Simulation summary

Crystal & Symmetry & measured & Theory & Remark & Calculated bandgap [eV] \\
\hline
monoclinic Li$_4$GeTcO$_6$ & C2 & - & hybrid DFT (HSE06) & - & 3.36 \\
trigonal AlSnO$_3$ & P-31m & - & hybrid DFT (HSE06) & - & 3.47 \\
TaS2BrCl & P-1 & - & r2SCAN+rVV10 & - & 1.65 \\
K3Ba2US6 & C2/m & - & hybrid DFT (HSE06) & - & 2.80 \\
orthorhombic BaPr$_2$Ti$_3$O$_{10}$ & Cmcm & - & hybrid DFT (HSE06) & 4f levels left out & 3.52 \\
Ba2CuZnMn2F14 & C2/c & - & hybrid DFT (HSE06) & - & 3.73 \\
hexagonal Zr$_4$InGeN$_2$ & P-6m2 & - & DFT (r2SCAN) & - & 0.00 \\
CsSnPS4 & Pnma & - & hybrid DFT (HSE06) & - & 2.57 \\
monoclinic Co$_5$RhSe$_{12}$ & C2/m & - & hybrid DFT (HSE06) & - & 0.00 \\
CaAsS3 & P21/c & - & hybrid DFT (HSE06) & - & 3.19 \\
triclinic PdTeBr$_2$ & P-1 & - & hybrid DFT (HSE06) & - & 1.25 \\
BrF & P212121 & - & r2SCAN+rVV10 & - & 2.36 \\
trigonal Rb$_3$Ag$_2$CaF$_9$ & P-3m1 & - & DFT (r2SCAN) & - & 0.32 \\
monoclinic KB$_5$O$_7$(OH)$_2$ & P2$_1$/c & - & hybrid DFT (HSE06) & - & 7.68 \\
monoclinic C$_8$H$_5$Cl$_2$NO & P2$_1$/c & - & hybrid DFT (HSE06) & - & 3.44 \\
orthorhombic ZnV$_2$O$_6$ & Amm2 & ZnV2O6 (C2/m): band gap 2.09 eV (powder, diffuse reflectance) & DFT (r2SCAN) & - & 1.94 \\
monoclinic Rb$_3$La$_2$SmTe$_6$ & C2/m & - & hybrid DFT (HSE06) & 4f levels left out & 2.13 \\
monoclinic MnSnSe$_4$ & C2/m & - & hybrid DFT (HSE06) & - & 0.00 \\
monoclinic Ta$_2$MnPd$_8$ & C2/m & - & DFT (r2SCAN) & - & 0.00 \\
Mo6Mn6P7 & P-6 & - & DFT (r2SCAN) & - & 0.00 \\
monoclinic BaSb$_2$S$_4$ & P2$_1$/c & - & hybrid DFT (HSE06) & - & 2.17 \\
hexagonal Ca$_3$Ag$_3$SiP$_2$ & P-62m & - & DFT (r2SCAN) & - & 0.00 \\
monoclinic RbNbOI$_4$ & C2 & - & hybrid DFT (HSE06) & - & 1.58 \\
PrC6N9 & Cmcm & - & hybrid DFT (HSE06) & 4f levels left out & 4.87 \\